DFT results

magnesium silicon arsenide (space group P3m1, #156); MACE-MPA-0 (machine-learned potential); average volume per atom 25 Å3/atom
Ba2TiSnO6 (space group Amm2, #38); rigid-ion Morse (force field) (remark: doubtful); average volume per atom 13 Å3/atom
O1-nickel dioxide, +1.5% biaxial strain in the (0001) plane; r2SCAN+rVV10; average volume per atom 10 Å3/atom
In4AlP5 (space group R3m), +1% uniaxial strain along [0001]; DFT (PBEsol); average volume per atom 24 Å3/atom
ScInAlN3 (space group Imm2, #44); PET-OMat-S (machine-learned potential); average volume per atom 11 Å3/atom
Mo4HgPb (space group C2/m), at 3 GPa; vdW-DF-C09; average volume per atom 17 Å3/atom
CdSnO2 (space group I4mm); DFT (LDA); average volume per atom 17 Å3/atom
W2Ag (space group Fmmm), +0.75% uniaxial strain along [100]; EAM (force field); average volume per atom 17 Å3/atom
HfSnSe3Te (space group Cm); PBE+D3(BJ); average volume per atom 27 Å3/atom
ε-indium monoselenide, -3% biaxial strain in the (0001) plane; DFT (LDA); average volume per atom 27 Å3/atom
Zn2PBr (space group P3m1, #156); r2SCAN+D3(BJ); average volume per atom 23 Å3/atom
B1 cadmium sulfide; DFT (r2SCAN); average volume per atom 20 Å3/atom; vs expt.: CdS (F-43m): volume 24.81 Å³/atom (diffraction)
MgHf2O5 (space group Cmcm, #63), -1% biaxial strain in the (010) plane; SevenNet-0 (machine-learned potential); average volume per atom 13 Å3/atom
WMo2N3 (space group P63/mmc, #194); PET-OMat-S (machine-learned potential); average volume per atom 10 Å3/atom
B20 cobalt monosilicide (space group P213, #198), -1% uniaxial strain along [001]; PET-OMat-S (machine-learned potential); average volume per atom 11 Å3/atom
ordered Zr0.25Ti0.75Si (space group Pm, #6), -3% uniaxial strain along [010]; DFT (PBE); average volume per atom 16 Å3/atom
MoAg (space group Cmmm, #65), -0.8% biaxial strain in the (001) plane; DFT (LDA); average volume per atom 15 Å3/atom
ilmenite CdSnO3 (space group R-3), -1.5% biaxial strain in the (0001) plane; MACE-MPA-0 (machine-learned potential); average volume per atom 13 Å3/atom
Hf2ZrGeO8 (space group P-42m, #111); DFT (PBE); average volume per atom 11 Å3/atom
Hf2Ti4C3N3 (space group Cm, #8); DFT (r2SCAN); average volume per atom 11 Å3/atom
CsCu2Br3 (space group Cmcm); DFT (PBEsol); average volume per atom 28 Å3/atom; vs expt.: volume 29.52 Å³/atom (diffraction)
Hg2Zn6S7Se (space group P3m1, #156), -1% biaxial strain in the (11-20) plane; SevenNet-0 (machine-learned potential); average volume per atom 22 Å3/atom
zirconium monosilicide (space group P63/mmc, #194), +1.6% biaxial strain in the (0001) plane; PET-OMat-S (machine-learned potential); average volume per atom 21 Å3/atom; vs expt.: unstrained ZrSi (Cmcm): volume 17.49 Å³/atom (diffraction)
MnP-type nickel monosilicide; DFT (PBE); average volume per atom 12 Å3/atom; vs expt.: volume 12.10 Å³/atom (diffraction)
ordered Mg0.5Zn0.5F2 (space group Cmmm, #65), -1.5% biaxial strain in the (001) plane; PBE+D4; average volume per atom 12 Å3/atom
cubic double perovskite strontium chromium rhenium oxide, +0.5% biaxial strain in the (001) plane; MACE-MPA-0 (machine-learned potential); average volume per atom 13 Å3/atom
MgZn5O6 (space group R3, #146), -2% biaxial strain in the (0001) plane; DFT (PBEsol); average volume per atom 12 Å3/atom
BaCo2Bi2O (space group P4/mmm, #123), -2.25% biaxial strain in the (001) plane; DFT (PBE); average volume per atom 22 Å3/atom
6H-silicon carbide (space group P63mc, #186), +1% uniaxial strain along [11-20]; WC; average volume per atom 11 Å3/atom; vs expt.: unstrained SiC (6-layer polytype, P63mc): volume 10.36 Å³/atom (diffraction)
YAg2 (space group I4/mmm, #139); SevenNet-0 (machine-learned potential); average volume per atom 22 Å3/atom
Ca2RuTaO6 (space group P4/mmm, #123), at 12 GPa; PET-OMat-S (machine-learned potential); average volume per atom 12 Å3/atom
Ca2LaTaN4 (space group I-4m2, #119); DFT (PBEsol); average volume per atom 14 Å3/atom